* MgRuP2 in R3m, on the lattice of CdRuP2: GGA-PBE (remark: doubtful: the average over energy may be far from the value at the Fermi level itself, and can even change the other way) electronic DOS in a window of about ±0.2 eV centered on the Fermi energy 0.902 states/eV per atom
* orthorhombic SSn in Pnma, No. 62: LDA volume per atom 22.8 A^3/atom; vs experiment: volume 24.19 Å³/atom (diffraction)
* ScPb2TaO6 (scandium lead tantalum oxide) in Amm2, No. 38, +2% (001) biaxial strain, out-of-plane dimension fixed: r²SCAN E_strained − E_unstrained 10.51 meV atom⁻¹, mean in-plane stress (negative in compression) 5.779 GPa
* LaNaO12Sr2Ti4 in P-42m, No. 111, +1.6% (001) biaxial strain, out-of-plane dimension fixed: GGA-PBE E_strained − E_unstrained 6.605 meV atom⁻¹, mean in-plane stress (negative in compression) 5.647 GPa